## NbTa2N3 [P3m1]
LAK results
N(E) within ~0.4 eV of EF: 0.234 states/eV per atom

## Sb2CoAlO6 [Pmm2]
r²SCAN+rVV10 results
largest local magnetic moment (spin contribution): 2.935 μB

## monoclinic hafnium dioxide [P21/c]
DFT (r2SCAN) results
remark: doubtful: it includes the strain energy of another functional's geometry
relative energy E_rel (reference: Pbca structure): -9.90 meV atom⁻¹

## Al4NPSb2 [R3m], at the lattice parameters of Ga4NPSb2
DFT (PBEsol) results
mean nearest-neighbour (NN) spacing: 2.310 angstrom
Al-site bond distance averaged over the first neighbor shell: 2.403 angstrom

## ordered Mg0.5Cd0.5C6 [P6/mmm], pressure: 20 GPa
revTPSS results
N(E) within ~0.4 eV of EF: 0.173 states/eV per atom

## YSrNa3Se4 [P-43m]
DFT (r2SCAN) results
hole eff. mass (directional harmonic avg.): 1.270 m_e

## ordered Hf0.5Zr0.5 [R-3m]
SevenNet-l3i5 (machine-learned potential) results
remark: without LO-TO splitting
ω_max(Γ): 89 cm⁻¹

## gallium(III) phosphide, pressure: 4 GPa
r²SCAN+D3(BJ) results
volume: 19.5 Å³ per atom
expt.: GaP (F-43m) at ambient pressure: volume 20.24 Å³/atom (diffraction)

## ZrW3Si2Ge2 [Pmm2]
DFT (r2SCAN) results
computed band gap: 0.00 eV

## ordered WS0.75Se1.25 [P3m1], P3m1 ordered phase, 25% dissimilar pairs
GFN1-xTB (tight binding) results
volume: 18.1 Å³ per atom

## InAlPSb [R3m]
DFT (PBE) results
volume: 28.0 Å³ per atom

## Cr2WSi6 [C222], -1% biaxial strain parallel to (001)
MACE-MPA-0+D3(BJ) (machine-learned potential) results
volume: 12.0 Å³ per atom

## In4ZnMgO8 [F-43m]
SevenNet-l3i5 (machine-learned potential) results
formation energy: -1.70 eV atom⁻¹

## cadmium tin phosphide [R3m]
LAK results
computed band gap: 0.00 eV
expt.: CdSnP2 (chalcopyrite, I-42d): band gap 1.17 eV (direct, lowest interband transition A)

## Ni3Pd [Pmmm]
TPSS results
net magnetic moment μ: 0.57 Bohr magnetons per atom
expt.: Ni0.75Pd0.25 (alloy, Fm-3m): saturation moment per atom 0.59 μB

## ordered W0.75Mo0.25Se2 [P-6m2], -1% biaxial strain parallel to (0001)
DFT (PBEsol) results
me*: 0.44 m_e